Computed values

[HISS] ordered Sc0.25In0.75N (P-43m): volume = 15 Å³ per atom
[optB88-vdW] As1 P1 Ta1 (P-1): calculated bandgap = 0.0 eV
[PET-OMat-S (machine-learned potential)] C1 Ir1 Mg1 Ni2 (P4/mmm): volume = 12 Å³ per atom
[r²SCAN] Cd2 Se1 Te3 Zn2 (R3m): theoretical density = 5.598 g/cm³, ⟨dNN⟩ = 2.670 Å, cell length a = 4.393 Å, unit-cell edge length c = 43.52 Å, mean bond length between the Zn site and its 4 nearest neighbours = 2.644 Å
[GGA-PBEsol] Mg2Ni3Si (R-3m): softest optical mode frequency at q = 0 (negative if unstable) = 129.1 cm^-1
[HSE] Ge1 La1 Ni1 (I41md): calculated bandgap = 0.0 eV
[HSE] Ir6 Ti1 W1 (P4/mmm): near-Fermi-level density of states (DOS, window half-width ≈ 0.2 eV) = 0.211 states/eV per atom
[AM05] Ba1 Ga1 Mg1 (P4/nmm): near-Fermi-level density of states (DOS, window half-width ≈ 0.2 eV) = 0.757 states/eV per atom
[GGA-PBEsol] Ni1 Si2 Y2 Zn1 (Pmm2), 10 GPa (remark: doubtful: it relaxed to a cell whose proportions differ from the given one's by over 8%): volume = 16 Å³ per atom
[r²SCAN] C1 N2 Zn1 (I-42d): volume = 13 Å³ per atom [measured: volume = 13.16 Å³/atom (293 K, diffraction)]
[GGA-PBEsol] ordered In0.25Ga0.75S (Pm): ΔHf = -0.6 eV per atom
[PET-OMat-S (machine-learned potential)] YPd2AlGa2 (P-3m1): second-order elastic constant C44 = 39.45 GPa, Poisson's ratio νH in the Hill approximation = 0.341, longitudinal wave velocity of the polycrystalline aggregate = 4.385 km s⁻¹, polycrystalline transverse sound velocity = 2.153 km s⁻¹, Debye temperature (elastic) = 274.1 K
[GGA-PBEsol] C1 Sc3 (P63/mcm): second-order elastic constant C33 = 165.2 GPa, second-order elastic constant C44 = 21.79 GPa, Poisson's ratio νH in the Hill approximation = 0.259, longitudinal wave velocity of the polycrystalline aggregate = 5.713 km s⁻¹, polycrystalline transverse sound velocity = 3.257 km s⁻¹, Debye temperature (elastic) = 397.8 K
[BEEF-vdW] Zr3NbPd8 (C2/m): volume = 17 Å³ per atom
[PBEsol+SOC] Al1 Ga1 O8 V2 (C2/m): calculated bandgap = 3.1 eV
[r²SCAN] Ba1 Ge1 Se4 Sr1 (Pm): hole effective mass (harmonic mean over directions) = 0.497 m₀, highest phonon frequency at q = 0 for the cell used in the calculation = 297.2 cm^-1
[HSE] Ag1 Pd2 Zr1 (P4/mmm) (remark: doubtful: it includes the strain energy of another functional's geometry): ΔHf = -0.6 eV per atom
[r²SCAN] Mn2GeSe4 (Cmmm) (remark: not the ground state; without LO-TO splitting): ω_max(Γ) = 249 cm^-1
[PBEsol+D3(BJ)] AgHSe (Aem2) (remark: without LO-TO splitting): ω_max(Γ) = 2198 cm^-1
[GGA-PBEsol] Hg1 Sc8 Zn1 Zr2 (I4/mmm), -1% strain applied along the [110] axis: near-Fermi-level density of states (DOS, window half-width ≈ 0.4 eV) = 1.343 states/eV per atom, strain energy = 0.512 meV/atom, uniaxial stress σ (positive in tension) = -0.808 GPa
[PET-MAD-S 1.6 (machine-learned potential)] As2 Cd1 Mg1 Rb2 (P-4m2): second-order elastic constant C44 = 13.21 GPa, Poisson's ratio νH in the Hill approximation = 0.228, longitudinal wave velocity of the polycrystalline aggregate = 3.365 km s⁻¹, polycrystalline transverse sound velocity = 1.998 km s⁻¹, Debye temperature (elastic) = 214.4 K
[GAM] HfVAl2 (P4/mmm): softest optical mode frequency at q = 0 (negative if unstable) = 133.1 cm^-1
[r²SCAN] TiRu3 (P63/mmc): bulk modulus B = 267 GPa
[PET-OMat-S (machine-learned potential)] La1 O4 Sr1 (Cm), +2.25% (100) biaxial strain (remark: without LO-TO splitting): ω_max(Γ) = 1037 cm^-1